Crystal, Space group, System, Theory, Remark, Result, lab value
hexagonal iron monogermanide, P6/mmm, uniaxially strained by +0.8% along [112̄0], r2SCAN meta-GGA, -, density of states within about 0.2 eV of the Fermi level 0.524 states/eV per atom; spin polarisation near the Fermi level 1.06 %; largest spin moment on one atom 2.384 μB, "unstrained FeGe (hexagonal, P6/mmm): ordered moment 1.67 μB (for Fe, 4.2 K)"
CdRuNi2C, P4/mmm, -, DFT (PBEsol), -, bulk modulus 227 GPa, -
Cd3 S2 Sn2 Te3, R3m, lattice fixed to that of Mg₃Sn₂S₂Te₃, HSE06 hybrid DFT, -, calculated band gap 0.00 eV, -
tetragonal perovskite potassium trifluoromanganate, I4/mcm, uniaxially strained by -1.5% along [001], PET-OMat-S+D3(BJ) (machine-learned potential), not the ground state, volume 15.0 Å³ per atom, "unstrained KMnF3 (Pm-3m): volume 14.65 Å³/atom (293 K, diffraction)"
defect chalcopyrite CdAl₂Te₄, -, -, DFT-LDA, -, hole mass (harmonic mean over directions) 0.285 m_e, -
Ta2 Te9, C2/c, -, HSE06+D3(BJ), -, calculated band gap 0.71 eV, -
Au2 Br1 Cl1 I4, Pm, -, r2SCAN meta-GGA, -, calculated smallest direct gap 1.041 eV, -
In3 Ni5, Cmmm, "+1.6% (010) biaxial strain, out-of-plane dimension fixed", DFT (PBEsol), -, "density of states within about 0.2 eV of the Fermi level 0.596 states/eV per atom; energy relative to the unstrained cell 7.175 meV/atom; mean in-plane stress, positive in tension 4.999 GPa", -
Pt3 S3 Se5 Ti1, P3m1, -, rVV10, -, density 7.332 g/cm³; mean distance to the nearest neighbour 2.516 Å; lattice constant a 3.690 Å; lattice constant c 21.59 Å; mean distance from the Ti site to its 6 nearest neighbours 2.608 Å, -
chalcopyrite cadmium tin diarsenide, I4̄2d, -, DFT (PBEsol), -, volume 28.0 Å³ per atom, -
Ge1 Y1, P6₃/mmc, starting prototype: NiAs, DFT-LDA, -, formation energy -0.61 eV per atom, -
Nb4SSe6Te, Cm, -, rev-vdW-DF2, -, volume 22.4 Å³ per atom, -
Sb1 Sc1 V1, I4/mmm, -, r2SCAN meta-GGA, -, elastic constant C33 197.7 GPa; elastic constant C44 54.77 GPa; Poisson's ratio (Hill average) 0.275; longitudinal speed of sound in a polycrystal 5.470 km/s; transverse speed of sound in a polycrystal 3.047 km/s; elastic Debye temperature 375.6 K, -
potassium astatide (KAt), P6₃/mmc, -, mBJ+SOC, -, calculated smallest direct gap 4.294 eV, -
n = 2 Ruddlesden–Popper Sr₃Ti₂O₇, -, -, HSE06 hybrid DFT, -, volume 12.8 Å³ per atom, volume 12.92 Å³/atom (diffraction)
21H-SiC, P3m1, +2% biaxial strain in the (0001) plane, Vashishta (force field), -, "energy relative to the unstrained cell 10.98 meV/atom; mean in-plane stress, positive in tension 8.188 GPa", -